Compound	Space group	System	Method	Result	expt.
Yb2CdS4 thiospinel	-	-	AM05	lattice constant a 11.045 Å	a = 11.068 Å (spinel)
Li2CdGeS4	Pmn21	-	vdW-DF2	formation energy -0.99 eV per atom	-
tetragonal perovskite BaTiO3	-	-	RPBE	formation energy -2.91 eV per atom	formation enthalpy = -1647 kJ/mol (298 K)
orthorhombic Ru2Si3	-	-	PBEsol	volume 13.6 Å³ per atom	volume = 13.45 Å³/atom (diffraction)
Pd2ZrGa	Fm-3m	-	HSE06	lattice constant a 6.417 Å	a = 6.375 Å (polycrystal, powder XRD)
ferroelectric NaNO2	-	-	B3LYP	isotropic shear modulus 12.7 GPa; isotropic Young's modulus 32.8 GPa; isotropic Poisson's ratio 0.292; elastic constant C11 32.5 GPa; elastic constant C12 17.7 GPa; elastic constant C13 12.6 GPa	-
Mg3Al2Si3O12	Ia-3d	-	SCAN	formation energy -3.15 eV per atom	formation enthalpy = -6286.5 kJ/mol (pyrope, 298 K, assessed for consistency with phase equilibria)
antifluorite Li2Te	Fm-3m	-	AM05	volume 22.8 Å³ per atom	volume = 22.93 Å³/atom (diffraction)
B1 LaTe	-	-	vdW-DF2	lattice constant a 6.687 Å	a = 6.41 Å (rock-salt)
rock-salt KI	-	on the r2SCAN+rVV10 structure	r2SCANh	theoretical band gap 5.23 eV	band gap = 6.3 eV
β-FeB	Pnma	-	revPBE+D3	formation energy -0.45 eV per atom	formation enthalpy = -72.8 kJ/mol, or -0.377 eV/atom (orthorhombic, 298 K)
AlB2-type TaB2	P6/mmm	-	LDA	elastic constant C33 498 GPa; elastic constant C44 239 GPa; elastic constant C66 251 GPa	-
hexagonal WC	P-6m2	-	SCAN	longitudinal speed of sound 7.15 km/s; transverse speed of sound 4.31 km/s; Debye temperature 650 K	longitudinal speed of sound = 6.89 km/s (ultrasonic), transverse speed of sound = 3980 m/s, Debye temperature = 617 K (from elastic constants, per gram-atom of alloy)
tetragonal gamma-LiAlO2	-	-	rev-vdW-DF2	longitudinal speed of sound 7.97 km/s; transverse speed of sound 4.45 km/s; Debye temperature 669 K	LiAlO2 (phase not stated): Debye temperature = 676 K (calorimetric, low-temperature heat capacity)
chrysoberyl (BeAl2O4)	-	-	r2SCAN, at 300 K with vibrations	volume 8.2 Å³ per atom	volume = 8.14 Å³/atom (diffraction)
CsPbI2Br	Pnma	on the r2SCAN+rVV10 structure	HISS	theoretical band gap 2.55 eV	-